{"formula": "RhGe2", "sg": "No. 225", "xc": "r2SCAN", "average volume per atom [Å³/atom]": 17.0}
{"formula": "BaSi2", "sg": "P6/mmm", "measured": "volume 26.87 Å³/atom (diffraction)", "xc": "PET-OMat-S (machine-learned potential)", "average volume per atom [Å³/atom]": 25.4}
{"formula": "SrCaPd2CuGe3", "sg": "P1", "xc": "r2SCAN", "average volume per atom [Å³/atom]": 20.2}
{"formula": "Pt2NiAl4", "sg": "No. 166", "xc": "vdW-DF3-opt2", "average volume per atom [Å³/atom]": 14.9}
{"formula": "Co5Cu3", "sg": "No. 166", "case": "+1.5% biaxial strain in the (0001) plane", "xc": "PET-OMat-S (machine-learned potential)", "average volume per atom [Å³/atom]": 11.4}
{"formula": "cubic Hf3N4", "case": "+1.2% uniaxial strain along [111]", "measured": "unstrained Hf3N4 (I-43d): volume 10.75 Å³/atom (diffraction)", "xc": "HISS", "average volume per atom [Å³/atom]": 10.7}
{"formula": "CoIrNiSi6", "sg": "No. 156", "xc": "OFR2", "average volume per atom [Å³/atom]": 13.5}
{"formula": "BaRhIrSn2", "sg": "No. 129", "xc": "r2SCAN", "average volume per atom [Å³/atom]": 23.4}
{"formula": "U2N2S", "sg": "No. 164", "xc": "r2SCAN", "remark": "doubtful", "average volume per atom [Å³/atom]": 17.0}
{"formula": "Zr4FeAl2O", "sg": "No. 164", "xc": "r2SCAN", "average volume per atom [Å³/atom]": 17.3}
{"formula": "BaAgSbO4", "sg": "P-42c", "xc": "r2SCAN", "average volume per atom [Å³/atom]": 23.0}
{"formula": "L12 Fe3Ge", "case": "+1% biaxial strain in the (001) plane", "measured": "unstrained Fe3Ge (P63/mmc): volume 12.21 Å³/atom (diffraction)", "xc": "MACE-MPA-0 (machine-learned potential)", "average volume per atom [Å³/atom]": 12.3}